SOGGA gives β-PbO2 (P42/mnm) (+1.5% uniaxial strain along [100]) (remark: doubtful: the cells may differ in a second way, such as a distortion that only some of them made, so their differences needn't come from the stated change) a volume of 14.1 Å³ per atom. Measurements on unstrained PbO2 (P42/mnm) find a volume of 13.88 Å³/atom (diffraction).